ordered Sr0.5Ca0.5F2 (R-3m) was studied in GW (G0W0@PBE), where its calculated minimum direct band gap equals 10.48 eV.

CoPd3Ni2 (Amm2) was studied in DFT-PBEsol, where its formation energy equals 0.09 eV atom⁻¹.

Within PBE+D3, CaCd2P2 (P-3m1) (+2% biaxial strain in the (0001) plane) is found to have a CBM effective mass of 0.16 mₑ.

TaNbS2Te2 (P3m1) was studied in r2SCAN+rVV10 (remark: doubtful: it includes the strain energy of another functional's geometry), where its formation energy equals -0.84 eV atom⁻¹.

Within optB88-vdW, Ge2SSe (P21/c) is found to have a direction-averaged hole mass m_h (harmonic mean) of 0.569 mₑ, a Hill shear modulus of 19.84 GPa, a Young's modulus E in the Hill approximation of 49.61 GPa, a maximum zone-centre vibrational frequency of the computational cell of 276.9 1/cm, an energy relative to the Pmn21 ordering of -2.231 meV atom⁻¹ and a ν_H of 0.250.

Sr2TiMnO6 (P4/mmm) (-0.8% biaxial strain in the (001) plane) was studied in DFT-PBEsol (remark: not the ground state), where its mean atomic volume equals 11.3 A^3/atom.

CsAg2In2As3 (P-4m2) (-0.75% biaxial strain in the (001) plane) was studied in SevenNet-0 (machine-learned potential) (remark: without LO-TO splitting), where its highest Γ-point phonon frequency equals 167 1/cm.

NiAs-type MgTe (P63/mmc) (+1% biaxial strain in the (10-10) plane) was studied in SevenNet-l3i5+D3(BJ) (machine-learned potential), where its mean atomic volume equals 25.7 A^3/atom. As measured, unstrained MgTe (P63mc) has a volume of 32.42 Å³/atom (diffraction).